DFT results

| Crystal | Space group | Case | Theory | Remark | Result | experiment |
|---|---|---|---|---|---|---|
| orthorhombic ordered In0.25Ga0.5Al0.25As | Amm2, orthorhombic | - | HSE06 hybrid DFT | - | density 4.968 g/cm³; mean distance to the nearest neighbour 2.480 Å; lattice constant a 4.092 Å; lattice constant b 8.183 Å; lattice constant c 11.60 Å; mean distance from In to its 4 nearest neighbours 2.590 Å | - |
| monoclinic In2O3 | C2/m, monoclinic | -1.5% uniaxial strain parallel to [100] | HSE06 hybrid DFT | - | longest distance from In to its first shell of neighbours 2.455 Å; mean transverse strain 0.621 % | - |
| tetragonal LaVO4 | I41/amd | - | rSCAN | doubtful: it includes the strain energy of another functional's geometry | formation energy -3.34 eV/atom | - |
| KHf2N3 | P-3m1 | - | mBEEF | - | electron effective mass 0.58 m_e | - |
| TeBiI | P3m1 | - | vdW-DF3-opt1 | - | formation energy -0.51 eV/atom | formation enthalpy = -82.58 kJ/mol (298 K, EMF data of Aliev and Babanly 2008) |
| CdScAu2Si2 | P-6m2 | - | HSE06 hybrid DFT | - | formation energy -0.44 eV/atom | - |
| rhombohedral FrPtF6 | R-3m, rhombohedral | -1% biaxial strain parallel to (0001) | PET-MAD-S 1.6 (machine-learned potential) | doubtful: it relaxed to a cell whose proportions differ from the given one's by over 8%; without LO-TO splitting | highest zone-center phonon 631 cm-1 | - |
| orthorhombic ordered Cd0.2Zn0.8Te | Imm2, orthorhombic | - | r2SCAN meta-GGA | - | volume 29.8 Å³/atom | - |